Calculated properties

| compound | symmetry | case | theory | remark | result | expt. |
|---|---|---|---|---|---|---|
| monoclinic Sc₃NO₃ | P2₁/m, No. 11 | F replacing O (F_O) (site 3 of 3), substitution level 1/12 | PBEsol | doubtful | substitutional energy 0.48 eV | - |
| Hf2Zn3Ga | Fmmm | Mg substituting for Zn (site 2 of 2), 1 in 18 | PET-OMAD-S (machine-learned potential) | - | substitutional energy 0.91 eV | - |
| Fe₇W₆ mu phase | - | - | PBEsol | doubtful | V/N 12.5 Å³ per atom | - |
| rhombohedral ordered Cd₀.₂₅Hg₀.₇₅Te | R3m, No. 160 | (112̄0) slab, d_slab = 9.2 Å | LDA | doubtful: it includes the strain energy of another functional's geometry | γ_surf 0.38 J/m² | - |
| hexagonal gold antimonide (Au₂Sb) | P6₃/mmc, No. 194 | - | r2SCAN | - | a 4.128 Å; c-axis lattice parameter 8.918 Å | - |
| Hf4AuZnC2 | P-6m2 | - | r2SCAN | - | a 3.269 Å; c-axis lattice parameter 14.12 Å | - |
| MgY3Ag4 | P4/mmm | neutral Mg vacancy, 32-atom cell, from the pure elements | r2SCAN+SOC | doubtful: it includes the strain energy of another functional's geometry | defect formation energy 1.76 eV | - |
| L12 Co₃Ta | - | Be replacing Co (Be_Co), Be doping level: 4.17% | r2SCAN | - | mean density of states in a window of roughly ±0.4 eV centred on EF 0.778 states/eV per atom | - |
| orthorhombic intermetallic PdCu₂Ag₆ | Immm, No. 71 | - | N12 | - | mean density of states in a window of roughly ±0.4 eV centred on EF 0.262 states/eV per atom; mixing enthalpy with respect to I4/mmm PdCu₈ and I4/mmm PdAg₈ 51.99 meV per atom | - |
| Zr4NiP | P4/mcc | (101) surface, 8.1 Å film | GAM | doubtful: it includes the strain energy of another functional's geometry | γ_surf 2.03 J/m² | - |
| Ca4LaSe5 | - | (001) film, about 15 Å thick ({100} on the underlying cubic axes), with Mg for the outermost Ca | SG4 | - | vacuum work function 3.73 eV | - |
| monoclinic indium gallium selenide (InGaSe₃) | P2₁/m, No. 11 | 2D sheet, thickness of 4 layers | GAM | - | IP 5.89 eV | - |
| tetragonal intermetallic CaMgIn | I4/mmm, No. 139 | neutral H at an interstitial site (Hᵢ), 30-atom host supercell, chemical potentials taken from the elemental phases | r2SCAN+rVV10 | - | defect formation energy -0.29 eV | - |
| trigonal ordered Hf₀.₇₅Ti₀.₂₅S₀.₂₅Se₁.₇₅ | P3m1, No. 156 | neutral Li at an interstitial site (Liᵢ), 36 atoms/cell | r2SCAN+D3(BJ) | - | calculated energy gap between occupied and unoccupied states 0.000 eV | - |
| BaIr4Si4 | I4/m | - | r2SCAN+SOC | - | mean density of states in a window of roughly ±0.2 eV centred on EF 0.308 states/eV per atom | - |
| La4Ti3O12 | R-3 | Y substituting for La (6-fold site), 1 in 12 | r2SCANh | - | calculated largest Eg near the Fermi energy 4.308 eV; calculated energy gap between occupied and unoccupied states 4.308 eV | undoped La4Ti3O12 (R-3): band gap 3.95 eV (powder, diffuse reflectance onset) |
| intermetallic LuZnSn₂ | - | (100)-oriented film, ≈8 Å thick, Lu → Sc substitution at the outermost Lu sites | LDA | - | vacuum work function 4.33 eV | - |
| rhombohedral Ga₂CaAs₂O₇ | R32, No. 155 | neutral As monovacancy (V_As), 36 atoms/cell | r2SCAN | - | total spin moment per cell 3 Bohr magnetons; max. atomic spin moment ms 0.621 Bohr magnetons | - |
| cubic intermetallic AuAg₇ | Fm3̄m, No. 225 | neutral Au monovacancy (V_Au), 32 atoms/cell | PBEsol | doubtful | mean density of states in a window of roughly ±0.4 eV centred on EF 0.265 states/eV per atom | - |
| hexagonal manganese germanide (Mn₂Ge) | P6₃/mmc, No. 194 | As replacing Ge (As_Ge), As doping level: 16.7% | TM | - | mean density of states in a window of roughly ±0.4 eV centred on EF 0.805 states/eV per atom; spin polarization around the Fermi energy -14.26 %; total spin moment per cell 23.9 Bohr magnetons; max. atomic spin moment ms 2.493 Bohr magnetons | - |
| Ni4Au3 | I4/mmm | - | PET-OMat-S (machine-learned potential) | - | single-crystal elastic constant C44 63.16 GPa; Poisson's ratio (Hill) 0.405; vL (polycrystal) 3.815 km/s; aggregate shear-wave velocity VS 1.522 km/s; Debye temperature from elastic constants 213.9 K | - |
| tetragonal CrN (chromium nitride) | I4/m, No. 87 | (1 1 0) slab, d_slab = 15.9 Å | PBEsol | - | ⟨dNN⟩ 1.805 Å; vertical distance between the film's topmost and bottommost nuclei 14.18 Å; minimum atomic pair distance r_min 1.776 Å | - |
| Sc2Co3Si | P63/mmc | - | HSEsol | - | mean density of states in a window of roughly ±0.4 eV centred on EF 0.396 states/eV per atom | - |
| scheelite gadolinium vanadate | - | (0 0 1) slab, d_slab = 5.6 Å | MACE-MPA-0 (machine-learned potential) | - | γ_surf 0.66 J/m² | - |
| rhombohedral intermetallic Co₃Ni₂Cu₂ | R3m, No. 160 | - | r2SCAN | - | a 2.474 Å; c-axis lattice parameter 43.08 Å | - |
| zinc-blende BeSe | F-43m | Cr substituting for Be, 1 in 27 | MACE-MPA-0 (machine-learned potential) | - | substitutional energy 2.04 eV | - |
| orthorhombic intermetallic Pd₃Au₂Mg | Cmmm, No. 65 | - | r2SCAN-L | - | mean density of states in a window of roughly ±0.4 eV centred on EF 0.423 states/eV per atom | - |
| CaSc4Pd5 | - | (110) film, about 9 Å thick (on the ordered crystal's own axes), with La for the outermost Ca | HSE12s | - | mean density of states in a window of roughly ±0.2 eV centred on EF 0.518 states/eV per atom | - |
| orthorhombic Cu₂MgSiSe₄ | Pmn2₁, No. 31 | W replacing Si (W_Si), substitution level 1/4 | r2SCAN | - | a 7.989 Å; unit cell dimension b 6.806 Å; c-axis lattice parameter 6.542 Å; average of the 4 shortest interatomic distances from the doping site 2.428 Å; relative change in volume per atom 1.231 % | - |
| Ag3ScAl2O6 | C2/m | - | BEEF-vdW | - | enthalpy of formation -2.11 eV per atom | - |
| GaAl2AsSb2 | Cm | (010) surface, 8.5 Å film | r2SCAN | - | IP 5.13 eV | - |
| tetragonal intermetallic Fe₄Co₃Pd | I4/mmm, No. 139 | (1 0 0) slab, d_slab = 3.8 Å | PET-OMat-S (machine-learned potential) | - | γ_surf 2.06 J/m² | - |